Simulation summary

Q: What does DFT (LDA) give for tetragonal MgLa$_2$Cu$_3$Al$_4$ [P$\bar{4}$m2] (biaxially strained by -3.6% in the (100) plane)?
A: The calculated bandgap energy is 0.00 eV.

Task: estimate the DFT-r2SCAN result for monoclinic ordered BaSi$_{0.25}$Ge$_{0.75}$ [Cm] (+0.8% [010] uniaxial strain).
Answer: volume 32.9 Å³ per atom

Task: estimate the DFT-PBEsol result for cubic Mn$_4$N [Pm$\bar{3}$m] (-1.6% [111] uniaxial strain) (remark: doubtful).
Answer: unit-cell parameter a 3.681 Å, density 7.787 g/cm³, average distance from each atom to its closest neighbor 1.989 Å, shortest Mn–neighbor distance in the first coordination shell 1.840 Å, longest Mn–neighbour distance in the first coordination sphere 2.620 Å and mean transverse normal strain 0.448 %
As measured, unstrained Mn4N (Pm-3m) has a density of 6.76 g/cm³ (X-ray). As measured, unstrained Mn4N (ε, cubic perovskite type, Pm-3m) has a = 3.865 Å.

Task: estimate the PET-MAD-S 1.6 (machine-learned potential) result for CaAu4As2 [R-3m].
Answer: G$_{Hill}$ 11.87 GPa, VRH Young's modulus 33.85 GPa, second-order elastic constant C$_{11}$ 124.3 GPa, second-order elastic constant C$_{12}$ 95.78 GPa, second-order elastic constant C$_{13}$ 45.58 GPa and second-order elastic constant C$_{33}$ 93.60 GPa

Q: What does HSE06+D3(BJ) give for monoclinic Nb$_2$Te$_9$ [C2/c]?
A: The calculated direct band gap is 0.940 eV.

Task: estimate the r2SCAN+rVV10 result for LiYbMn2P2 [P-3m1] (remark: not the ground state; doubtful).
Answer: density of states N(E) averaged over approximately E$_F$ ± 0.2 eV 1.171 states/eV per atom

Task: estimate the DFT-PBEsol result for anatase-type SnO$_2$ (with the lattice vectors of ZrO$_2$).
Answer: frequency of the lowest Γ-point optical mode (negative values denote imaginary frequencies) 141.8 cm⁻¹, mean high-frequency relative permittivity 4.420 and static refractive index n(0) averaged over directions 2.102
As measured, unstrained SnO2 (P42/mnm) has an electronic permittivity of 4.05 (average over crystal directions). As measured, unstrained SnO2 (tetragonal, P42/mnm) has a refractive index of 1.997 (293 K).

Q: What does DFT-r2SCAN give for triclinic Cs$_2$ScAlC$_4$O$_{12}$ [P$\bar{1}$]?
A: The ΔH$_f$ is -2.19 eV/atom.

Task: estimate the DFT-r2SCAN result for rhombohedral Y$_2$ScTiO$_6$ [R$\bar{3}$].
Answer: largest on-site spin moment 0.762 μ_B and optical transition energy (median) 7.442 eV

Task: estimate the DFT-HSE06 result for Sr2AuAl [Amm2].
Answer: density of states N(E) averaged over approximately E$_F$ ± 0.2 eV 0.599 states/eV per atom, average v$_F$ 5.019 10⁵ m/s, G$_{Hill}$ 13.04 GPa, VRH Young's modulus 34.44 GPa, isotropic Poisson ratio (VRH) 0.321 and longitudinal sound speed in the polycrystalline material 3.106 km/s

Q: What does DFT-r2SCAN give for Mg2Cu3SbO6 [R-3c] (-2.4% biaxial strain in the (10-10) plane)?
A: The volume is 11.5 Å³ per atom.

Q: What does PBE0 give for monoclinic CrGeF$_4$ [C2/c] (remark: not the ground state)?
A: The net magnetization is 0.67 Bohr magnetons per atom.

Q: What does DFT-r2SCAN give for trigonal CdS [P3m1]?
A: The calculated bandgap energy is 1.57 eV.
Measurements on CdS (hexagonal, P63mc) find a band gap of 2.42 eV.

Task: estimate the PBE0 result for antifluorite Li$_2$Te.
Answer: calculated bandgap energy 3.84 eV

Task: estimate the DFT-PBEsol result for cubic CdScPdNi [F$\bar{4}$3m].
Answer: volume 15.8 Å³ per atom

Q: What does PET-OMat-S (machine-learned potential) give for orthorhombic BaRuN$_3$ [Pmc2$_1$]?
A: The volume is 19.6 Å³ per atom.